Calculated properties

## Sc2Bi2Te3 [No. 166]
DFT-LDA results
N(E) within ~0.2 eV of EF: 0.265 states/eV per atom

## Ga2NP [No. 156], +1.2% uniaxial strain along [0001]
r²SCAN results
avg. transverse strain εT: -0.235 %

## monoclinic TiO [No. 12], -1% biaxial strain in the (001) plane
PBEsol+U results
calculated band-gap energy: 0.00 eV

## MnCoGa2 [No. 225]
GGA-PBE results
remark: doubtful
V/N: 13.1 Å^3/atom
experiment: volume = 12.47 Å³/atom (diffraction)

## MgPbS2 [No. 187]
rev-vdW-DF2 results
remark: doubtful
N(E) within ~0.2 eV of EF: 0.152 states/eV per atom

## PbSe2O5 [No. 14]
r²SCAN+rVV10 results
calculated min. direct gap: 3.656 eV

## MgZnI4 [I41/amd]
PET-MAD-S 1.6 (machine-learned potential) results
V/N: 34.1 Å^3/atom

## Zn2PCl [No. 156]
r²SCAN results
crystal density: 3.640 g/cc
average nearest-neighbor distance: 2.331 Å
a-axis length: 3.949 Å
cell parameter along the c axis: 6.661 Å
average first-shell bond length around the Zn site: 2.276 Å

## ordered Ba0.5Sr0.5ZrO3 [No. 123], P4/mmm order with 67% unlike pairs
PW91 results
remark: doubtful: it includes the strain energy of another functional's geometry
relative energy E_rel (reference: Imm2 ordering): 11.23 meV/atom

## CdZn2S3 [No. 146], +1% biaxial strain in the (0001) plane
GGA-PBE results
V/N: 22.3 Å^3/atom

## Ba3ZrTi2O9 [No. 25], at 2.5 GPa
GGA-PBEsol results
maximum first-shell bond length around oxygen: 2.117 Å
volumetric strain: -1.649 %

## Cd2MnTe3 [No. 8], +3% uniaxial strain along [010]
PET-OMat-S (machine-learned potential) results
V/N: 35.1 Å^3/atom

## GeSb2SeTe3, sheet, -2.4% biaxial strain in its plane
HSE results
remark: doubtful
electron affinity χ: 4.20 eV

## Be2Cd2HgSe5 [P3m1]
PET-MAD-S 1.6 (machine-learned potential) results
remark: without LO-TO splitting
maximum zone-center phonon frequency (no LO-TO splitting): 547 cm^-1

## ordered Zr0.25Ti0.75N [No. 166], +0.8% biaxial strain in the (0001) plane
GGA-PBEsol results
N(E) within ~0.2 eV of EF: 0.396 states/eV per atom
strain energy: 1.905 meV/atom
average in-plane stress (tensile positive): 3.999 GPa

## MgHgS2 [R3m]
GGA-PBEsol results
calculated min. direct gap: 0.701 eV

## GaBNAs [No. 187], at 0.5 GPa
PBE+D3(BJ) results
V/N: 16.8 Å^3/atom

## Li2FeBO4 [No. 7]
r²SCAN results
net spin moment: 0.00 μB/atom

## BaLaSn2O6 [No. 155], at 12 GPa
CHGNet 0.3.0 (machine-learned potential) results
V/N: 13.7 Å^3/atom

## MoReTe4, sheet
DFT-LDA results
work function: 4.63 eV

## ordered In0.5Ga0.5N [No. 115], -3% biaxial strain in the (001) plane, other dimensions held
GGA-PBEsol results
lowest zone-center optical phonon frequency (negative if imaginary): 140.0 cm^-1

## ZnO [No. 136], +1% uniaxial strain along [001]
GGA-PBE results
remark: doubtful
static εr: 10.4
experiment: unstrained ZnO (P63mc): static permittivity = 8.33

## ReSeTe [No. 187]
rev-vdW-DF2 results
crystal density: 9.540 g/cc
average nearest-neighbor distance: 2.621 Å
a-axis length: 3.464 Å
cell parameter along the c axis: 13.15 Å
average nearest-neighbor distance at the 6-coordinate Re site: 2.621 Å

## L10 TiGa [No. 123], +2.4% biaxial strain in the (001) plane, other dimensions held
GGA-PBEsol results
remark: without LO-TO splitting
maximum zone-center phonon frequency (no LO-TO splitting): 252 cm^-1

## Ga3PO7 [No. 160]
GGA-PBEsol results
ΔHf: -2.10 eV per atom

## TiZrPTe2, atomically thin sheet, +4.8% uniaxial strain in its plane, at right angles to a shortest lattice vector, other dimensions held
GGA-PBEsol results
average nearest-neighbor distance: 2.650 Å
out-of-plane distance between the outermost atoms: 6.333 Å
shortest Ti–neighbor distance in the first coordination shell: 2.494 Å
maximum first-shell bond length around titanium: 2.819 Å

## Co5Pd3Pb2Ge2 [No. 25], at 4.5 GPa
GGA-PBE results
a-axis length: 4.247 Å
lattice parameter b: 5.337 Å
cell parameter along the c axis: 7.591 Å
crystal density: 11.33 g/cc
average nearest-neighbor distance: 2.448 Å
average first-shell bond length around the Pb site: 2.751 Å

## TiNiAl2 [No. 26]
r²SCAN results
N(E) within ~0.2 eV of EF: 0.716 states/eV per atom

## InS [No. 12]
revPBE+D3(BJ) results
V/N: 22.5 Å^3/atom
experiment: InS (Pnnm): volume = 23.29 Å³/atom (diffraction)

## Ba2TiSnO6 [No. 123], +1% biaxial strain in the (100) plane
GGA-PBEsol results
cell parameter along the c axis: 4.108 Å
crystal density: 6.609 g/cc
average nearest-neighbor distance: 2.169 Å
shortest O–neighbor distance in the first coordination shell: 1.967 Å
maximum first-shell bond length around oxygen: 2.086 Å
strain perpendicular to the (100) plane: -0.591 %

## C15 NaAu2
GGA-PBEsol results
V/N: 20.1 Å^3/atom
experiment: volume = 20.16 Å³/atom (diffraction)

## rutile MgF2 [No. 136], +2% biaxial strain in the (001) plane
HSE06@PBE results
calculated band-gap energy: 8.97 eV
experiment: unstrained MgF2 (P42/mnm): band gap = 12.0 eV